Task: estimate the r2SCAN meta-GGA result for YRh2Si2 [I4/mmm].
Answer: phonon-limited resistivity at 300 K along the best direction in r2SCAN, with any correction for spin-orbit coupling 12.05 μΩ cm

Task: estimate the r2SCAN meta-GGA result for the (213) facet of Cu<sub>2</sub>CdO<sub>4</sub> [No. 88] (remark: may be polar).
Answer: surface energy 1.5 J/m²

Task: estimate the r²SCAN with independent particles and HSE06's gap, where absorption reaches 1 per μm result for Mg<sub>3</sub>In<sub>2</sub>Se<sub>6</sub> [No. 146] (remark: 0.37 eV above the gap).
Answer: photon energy at which absorption reaches 1 per μm 2.37 eV

Task: estimate the HSE06 hybrid DFT result for DySnSbO6 [P312] (remark: 4f moments left out).
Answer: net moment 0.0 μB per atom

Q: What does r²SCAN+rVV10 give for Mn<sub>2</sub>V<sub>3</sub>O<sub>8</sub> [No. 186]?
A: The energy of formation is -2.5 eV per atom.

Q: What does r²SCAN+rVV10 give for SrSeO4 [P21/c]?
A: The net moment is 0.0 μB per atom.

Q: What does r²SCAN+rVV10 give for wurtzite-stannite copper cadmium germanium sulfide [No. 31]?
A: The net moment is 0.0 μB per atom.

Task: estimate the r²SCAN+rVV10 result for HgSnAs<sub>2</sub> [No. 122].
Answer: volume 28 Å³ per atom

Task: estimate the r²SCAN+U result for Mn<sub>2</sub>VO<sub>5</sub> [No. 15].
Answer: free path beyond which half of the heat is carried at 300 K by the Boltzmann equation in r2SCAN+U 8.2 nm, share of the heat-carrying phonons' scattering that is by four-phonon collisions at 300 K by the Boltzmann equation in r2SCAN+U 11.7 % and share of the lattice thermal conductivity in r2SCAN+U at 300 K that is left in grains of 50 nm 76 %

Q: What does r2SCAN meta-GGA give for the (001) surface of KNaLaNbO5 [P4/nmm]?
A: The surface energy is 0.6 J/m².

Task: estimate the r2SCAN meta-GGA result for oP10-chromium tetraboride.
Answer: density 4.33 g/cm³, energy above competing phases -59 meV/atom, cohesive energy 5.90 eV/atom and states at Fermi level 0.07 per eV per atom
As measured, it has a density of 4.25 g/cm³ (theoretical density).

Q: What does r2SCAN meta-GGA give for clinoenstatite-type magnesium metagermanate?
A: The volume is 11 Å³ per atom.
When it is measured, the volume is 10.88 Å³/atom (293 K, diffraction).

Task: estimate the r2SCAN meta-GGA result for ordered Mg<sub>0.75</sub>Zn<sub>0.25</sub>O [No. 221].
Answer: shear modulus 120 GPa and Young's modulus 293.4 GPa

Task: estimate the r2SCAN meta-GGA result for CuCrSnS4 [Imma].
Answer: largest atomic moment 2.76 μB, magnetisation 0.00 T and lead of parallel spins over the best other order -18 meV per magnetic atom

Task: estimate the r²SCAN+rVV10 result for the (221) facet of Fe<sub>5</sub>Ir<sub>3</sub> [No. 65].
Answer: work function 5.0 eV

Q: What does HSE06 hybrid DFT give for ordered Ga<sub>0.5</sub>Al<sub>0.5</sub>N [No. 156]?
A: The theoretical least direct gap is 4.25 eV and the theoretical band gap with spin-orbit coupling is 4.24 eV.

Q: What does r2SCAN meta-GGA give for TaNb<sub>4</sub>Ge<sub>3</sub> [No. 140]?
A: The density is 9.60 g/cm³, the energy above competing phases is 5 meV/atom, the cohesive energy is 6.19 eV/atom and the states at Fermi level is 0.44 per eV per atom.

Task: estimate the AMSET without the carriers' screening of phonons (r²SCAN's bands fitted to HSE06's, with spin-orbit coupling) result for LaGaSe2 [Pm].
Answer: mobility of electrons at 300 K by AMSET 64 cm²/(V s), peak power factor with electrons at 300 K by AMSET 7.3 μW/(cm K²), Seebeck coefficient with 10¹⁹ electrons per cm³ at 300 K by AMSET -255 μV/K, peak figure of merit with electrons at 300 K for an assumed lattice 0.19, mobility of electrons at 300 K by AMSET along the second-best axis 67 cm²/(V s) and rate at which polar phonons scatter electrons in the pure crystal at 300 K 58.8 per ps

Task: estimate the r²SCAN+rVV10 result for the (331) facet of Ti<sub>2</sub>NbZn [No. 225].
Answer: work function 4.1 eV

Task: estimate the r²SCAN, intrinsic part, bands filled at 300 K result for Mo3S4 [R-3].
Answer: spin Hall conductivity in r2SCAN with the spin along its own flow 53 ħ/e S/cm and spin Hall conductivity in r2SCAN -131 ħ/e S/cm

Q: What does strained cells' stresses (r²SCAN+rVV10) give for CdAlAsSe [R3m]?
A: The longitudinal modulus, as AMSET was given it is 102 GPa.

Q: What does r2SCAN meta-GGA give for ScTa<sub>2</sub>C<sub>3</sub> [No. 71]?
A: The volume is 11 Å³ per atom.

Task: estimate the GW (G0W0@r²SCAN) result for silver aluminium telluride (AgAlTe<sub>2</sub>) [No. 122] (start: r²SCAN).
Answer: theoretical band gap 2.4 eV
When it is measured, the band gap is 2.27 eV (chalcopyrite, direct).

Task: estimate the r2SCAN meta-GGA result for MnIr<sub>2</sub>Al<sub>4</sub> [No. 166].
Answer: bulk modulus 168 GPa

Task: estimate the G0W0@r²SCAN result for Y<sub>4</sub>Ni<sub>3</sub>Ir [No. 25].
Answer: lifetime of electrons at 2 eV by G0W0 4.7 fs, inelastic mean free path of electrons at 2 eV by G0W0 1.6 nm, inelastic mean free path of electrons at 5 eV by G0W0 0.4 nm, lifetime of holes at 2 eV by G0W0 4.1 fs and inelastic mean free path of holes at 2 eV by G0W0 0.5 nm

Task: estimate the r2SCAN meta-GGA result for the (310) surface of RbAgPS3 [C2/m].
Answer: surface energy 0.2 J/m²

Task: estimate the r2SCAN meta-GGA result for Ca<sub>3</sub>GaN<sub>3</sub> [No. 12].
Answer: shear modulus 48 GPa and Young's modulus 123 GPa

Q: What does an optimally tuned hybrid (PBE-based, with a spin-orbit correction) give for strontium zincate (SrZnO<sub>2</sub>) [No. 62]?
A: The theoretical excess of the least direct gap over the band gap, by the optimally tuned hybrid is 0.00 eV.

Q: What does r2SCAN meta-GGA give for ordered Hf<sub>0.75</sub>Zr<sub>2.25</sub>O [No. 155]?
A: The net moment is 0.0 μB per atom.

Task: estimate the r²SCAN, Reuss's bound at 300 K result for TiW<sub>2</sub>Si<sub>6</sub> [No. 139].
Answer: Reuss bulk modulus at 300 K by r2SCAN 192.9 GPa

Task: estimate the r2SCAN meta-GGA result for the (001) facet of Y<sub>4</sub>CN [No. 74].
Answer: surface energy 1.0 J/m²

Task: estimate the HSE06 hybrid DFT result for BaSm<sub>2</sub>O<sub>4</sub> [No. 62].
Answer: lattice thermal conductivity in its best direction at 300 K by the Boltzmann equation in HSE06 5.75 W/(m K)